Calculated properties

Formula & Space group & System & Functional & Remark & Volume [Å³/atom] & observed \\
\hline
orthorhombic ordered Ga$_{0.5}$Al$_{0.5}$N & Pmn2$_{1}$ & - & MACE-MPA-0+D3(BJ) (machine-learned potential) & - & 10.9 & - \\
LiYPCl & R3m & +1.5% biaxial strain in the (0001) plane & PET-MAD-S 1.6+D3(BJ) (machine-learned potential) & - & 22.1 & - \\
orthorhombic ordered Hf$_{0.5}$Ti$_{0.5}$Si$_{2}$ & F222 & at 2.5 GPa & PET-OMat-S (machine-learned potential) & - & 15.0 & - \\
monoclinic Cr$_{3}$Te$_{4}$ & - & magnetic ordering: ferromagnetic & PBEsol & - & 23.0 & - \\
rhombohedral Ni$_{3}$Au$_{3}$Sn$_{2}$ & R$\bar{3}$m & +3% isotropic strain within the (10$\bar{1}$0) plane & MACE-MPA-0 (machine-learned potential) & - & 17.2 & - \\
3C-germanium carbide & - & +2% isotropic strain within the (001) plane & GFN1-xTB (tight binding) & - & 12.7 & - \\
antifluorite dilithium sulfide & - & - & r2SCAN+D3(BJ) & - & 15.1 & volume = 15.62 Å³/atom (diffraction) \\
hexagonal MgCd$_{2}$S$_{3}$ & P6$_{3}$mc & - & SevenNet-l3i5 (machine-learned potential) & - & 25.2 & - \\
tetragonal LaYGa$_{2}$O$_{6}$ & P4/mmm & - & PBE & - & 11.7 & - \\
trigonal InAl$_{4}$BN$_{6}$ & P3m1 & - & PBE & - & 10.7 & - \\
orthorhombic Au$_{2}$ZnSnSe$_{4}$ & Ama2 & - & PBEsol & - & 25.7 & - \\
monoclinic TiSi$_{2}$O$_{6}$ & C2 & +1.5% isotropic strain within the (001) plane & PBE & - & 15.7 & - \\
hexagonal zinc(II) sulfide & - & -0.5% isotropic strain within the (0001) plane & PET-OMat-S (machine-learned potential) & - & 20.1 & unstrained ZnS (P63mc): volume = 19.81 Å³/atom (diffraction) \\
orthorhombic Y$_{3}$Pt$_{2}$Ga$_{9}$ & Immm & +1% isotropic strain within the (100) plane & PET-MAD-S 1.6 (machine-learned potential) & doubtful: the cell isn't fully relaxed & 18.4 & - \\
tetragonal La$_{7}$Fe$_{4}$Ni$_{12}$ & I$\bar{4}$2m & - & PBE & - & 17.2 & - \\
hexagonal BiAlO$_{3}$ & P6$_{3}$/mmc & - & PBE & - & 13.2 & - \\
half-Heusler MgCuSn & - & - & PBE+D3(BJ) & - & 19.9 & volume = 20.09 Å³/atom (diffraction) \\
monoclinic ordered Ge$_{0.8}$Si$_{0.2}$ & C2/m & -0.8% isotropic strain within the (100) plane & GFN1-xTB (tight binding) & - & 23.6 & - \\
tetragonal ordered PbTe$_{0.5}$S$_{0.5}$ & P4/mmm & - & LDA & - & 28.6 & - \\
rhombohedral ordered Mg$_{0.5}$Cd$_{0.5}$SnO$_{3}$ & R3 & +4.5% axial strain in the [0001] direction & PBEsol & - & 12.5 & - \\
cubic anhydrous calcium sulfate (CaSO$_{4}$) & F$\bar{4}$3m & -2% axial strain in the [111] direction & PET-MAD-S 1.6 (machine-learned potential) & - & 25.3 & unstrained CaSO4 (Cmcm): volume = 12.72 Å³/atom (diffraction) \\
ZnCdS2O8 & Amm2 & - & PBEsol+D3(BJ) & - & 11.4 & - \\
trigonal ordered Cd$_{0.5}$Hg$_{0.5}$S$_{0.5}$Te$_{0.5}$ & P3m1 & - & revPBE & - & 32.6 & - \\
tetragonal ZnInAl & P4mm & - & SevenNet-0 (machine-learned potential) & doubtful: it relaxed to a cell whose proportions differ from the given one's by over 8% & 20.8 & - \\
monoclinic InGa$_{5}$N$_{6}$ & Cm & +3% axial strain in the [100] direction & GFN1-xTB (tight binding) & - & 13.8 & - \\
trigonal ordered W$_{0.5}$Mo$_{0.5}$Se$_{0.25}$Te$_{1.75}$ & P3m1 & -1% isotropic strain within the (0001) plane & rev-vdW-DF2 & - & 24.4 & - \\
monoclinic PbSnS$_{2}$ & Cm & - & rev-vdW-DF2 & - & 25.5 & - \\
rhombohedral copper antimony diselenide (CuSbSe$_{2}$) & R3m & - & LDA & - & 24.6 & - \\
hexagonal close-packed titanium & - & - & PBE & - & 17.3 & volume = 17.64 Å³/atom (diffraction) \\
YbSnWO6 & P4mm & at 3 GPa & LDA & - & 12.9 & - \\
tetragonal KBiHf$_{2}$O$_{6}$ & P4/mmm & - & MACE-MPA-0 (machine-learned potential) & - & 14.1 & - \\
monoclinic ordered WSe$_{1.75}$Te$_{0.25}$ & Cm & -0.8% axial strain in the [010] direction & PBE+D3(BJ) & - & 20.3 & - \\